{"formula": "Ni2LaCaO6", "sg": "Fm-3m", "xc": "PBEsol", "mean atomic volume [A^3/atom]": 10}
{"formula": "SnCuAg2", "sg": "Fm-3m", "xc": "PBE", "remark": "without LO-TO splitting", "highest optical phonon frequency at Γ [cm-1]": 133}
{"formula": "Sn3NiSr5O12", "sg": "P31m", "xc": "PBE+U", "ΔH_f [eV per atom]": -2.6}
{"formula": "TiZrSn2O6", "sg": "Pmm2", "case": "uniaxial strain ε = +1.5% along [010]", "xc": "MACE-MPA-0 (machine-learned potential)", "strain energy [meV atom⁻¹]": 0.892, "uniaxial stress (tension positive) [GPa]": 1.146}
{"formula": "baddeleyite-type titanium dioxide", "xc": "LDA", "calculated electronic band gap [eV]": 2.1, "experiment": "TiO2 (phase not stated): band gap 3.0 eV (bulk)"}
{"formula": "CaMgS2", "sg": "P4/mmm", "xc": "PET-MAD-S 1.6 (machine-learned potential)", "ΔH_f [eV per atom]": -2.0}
{"formula": "ScInN2", "sg": "Cm", "xc": "PW91", "calculated E_g (direct) [eV]": 1.509}
{"formula": "Pd4ZrCaP4", "sg": "C2/m", "case": "(100) biaxial strain, ε = +0.5%", "xc": "LAK", "calculated electronic band gap [eV]": 0.0}
{"formula": "NbTa5N6", "sg": "Cm", "case": "uniaxial strain ε = +1% along [100]", "xc": "PET-MAD-S 1.6 (machine-learned potential)", "mean atomic volume [A^3/atom]": 12}
{"formula": "GaInPSb", "sg": "Pmm2", "case": "(001) biaxial strain, ε = -2.4%", "xc": "PBE", "distance from indium to the furthest atom in its first coordination sphere [Å]": 2.787, "(001) out-of-plane strain [%]": 2.211}
{"formula": "GeSi5C6", "sg": "P3m1", "case": "uniaxial strain ε = +3% along [11-20]", "xc": "LDA", "calculated E_g (direct) [eV]": 3.000}
{"formula": "trigonal barium disilicide", "case": "at 4 gigapascals", "xc": "PBEsol", "mean atomic volume [A^3/atom]": 23, "experiment": "BaSi2 (P-3m1) at ambient pressure: volume 25.20 Å³/atom (diffraction)"}
{"formula": "Pt3GeSi", "sg": "Cmcm", "xc": "MACE-MPA-0 (machine-learned potential)", "compression modulus [GPa]": 194}
{"formula": "Al2In3Sb5", "sg": "I-4m2", "xc": "AM05", "mean atomic volume [A^3/atom]": 33}
{"formula": "Ru2IrNi", "sg": "Pmm2", "xc": "AM05", "DOS within ~0.2 eV of E_F [states/eV per atom]": 1.201, "avg. Fermi velocity v_F [10⁵ m/s]": 3.080}
{"formula": "CaLi4N2", "sg": "I4_1/amd", "case": "(001) biaxial strain, ε = -2.4%", "xc": "SevenNet-l3i5 (machine-learned potential)", "mean atomic volume [A^3/atom]": 13}
{"formula": "Pd3Pt3Fe2", "sg": "P4mm", "xc": "PBEsol", "DOS within ~0.2 eV of E_F [states/eV per atom]": 1.064, "spin polarization near E_F [%]": -41.47, "maximum local spin moment [Bohr magnetons]": 3.214}
{"formula": "PtPdGe2", "sg": "P4mm", "xc": "PBEsol", "ΔH_f [eV per atom]": -0.4}
{"formula": "Co4NbTi", "sg": "Pmma", "case": "ε_biax = +2.4% in the (010) plane, all other strains zero", "xc": "PET-OMat-S (machine-learned potential)", "strain energy [meV atom⁻¹]": 18.70, "half-trace of the in-plane stress tensor (compression negative) [GPa]": 9.336}
{"formula": "cesium hexafluoronickelate(IV)", "sg": "Fm-3m", "xc": "PBE0", "calculated electronic band gap [eV]": 5.1}
{"formula": "AgBSi", "sg": "P6_3/mmc", "case": "at 10 gigapascals", "xc": "PET-OMAD-S (machine-learned potential)", "mean atomic volume [A^3/atom]": 13}
{"formula": "Ga2Sr3O5Cl2", "sg": "I4/mmm", "xc": "LDA", "ΔH_f [eV per atom]": -2.8}
{"formula": "SnGeSi6", "sg": "P-42m", "case": "+0.75% uniaxial strain along [110]", "xc": "GW (G₀W₀@PBE)", "calculated E_g (direct) [eV]": 0.553}
{"formula": "tin monophosphide", "sg": "I4mm", "case": "(001) biaxial strain, ε = -1%", "xc": "PBE", "remark": "without LO-TO splitting", "highest optical phonon frequency at Γ [cm-1]": 238}
{"formula": "AgIn", "sg": "P3m1", "case": "+0.8% uniaxial strain along [0001]", "xc": "PET-OMat-S (machine-learned potential)", "mean atomic volume [A^3/atom]": 22}
{"formula": "B4N3P", "sg": "Cm", "case": "+2.4% shear, axes [010] and [100]", "xc": "TPSS", "calculated electronic band gap [eV]": 1.5}
{"formula": "CdZnSe2", "sg": "P-4m2", "xc": "PBEsol+U", "remark": "without LO-TO splitting", "highest optical phonon frequency at Γ [cm-1]": 203}
{"formula": "GaScYN3", "sg": "Imm2", "case": "at 10 gigapascals", "xc": "PBEsol", "lattice parameter along the a axis [Å]": 3.150, "lattice constant b [Å]": 4.580, "unit-cell parameter c [Å]": 9.347, "ρ [g/cm³]": 6.048, "⟨d_NN⟩ [Å]": 2.164, "shortest Sc–neighbor distance in the first coordination shell [Å]": 2.150}
{"formula": "MoW3", "sg": "P-1", "xc": "PBE", "DOS within ~0.4 eV of E_F [states/eV per atom]": 0.519}
{"formula": "AgCu", "sg": "Pm-3m", "xc": "optB88-vdW", "DOS within ~0.2 eV of E_F [states/eV per atom]": 0.294, "avg. Fermi velocity v_F [10⁵ m/s]": 12.61, "G_VRH [GPa]": 24.51, "modulus of elasticity (Hill average) [GPa]": 68.68, "elastic constant C11 [GPa]": 119.5, "elastic constant C12 [GPa]": 113.7}
{"formula": "Ge3SiO8", "sg": "R-3", "xc": "PBE", "calculated electronic band gap [eV]": 1.8}
{"formula": "germanium monosulfide", "sg": "Fm-3m", "case": "using the GeSe cell parameters", "xc": "LDA", "polycrystalline longitudinal elastic wave velocity v_l [km/s]": 4.993, "transverse wave speed c_T in a polycrystalline solid [km/s]": 3.229, "Θ_D (elastic) [K]": 382.4}